compound, space group, system, experiment, functional, volume per atom [Å³ per atom]
K2PbSe2O8, R-3m, -, -, DFT-LDA, 14.4
tulameenite (CuFePt2), -, -, -, HSE, 13.9
PtS2Se2Sn, No. 164, -, -, r²SCAN+rVV10, 22.6
LaPb2, No. 141, -, -, r²SCAN+rVV10, 33.2
AsTi, No. 194, -, -, LAK, 17.7
AgAuCuPd, No. 99, -, -, r²SCAN, 15.3
chalcostibite CuS2Sb, No. 62, +1.5% uniaxial strain parallel to [100], unstrained CuS2Sb (Pnma): volume = 20.70 Å³/atom (diffraction), PET-MAD-S 1.6 (machine-learned potential), 21.2
Cs2I3K, No. 164, -, -, PET-MAD-S 1.6 (machine-learned potential), 53.4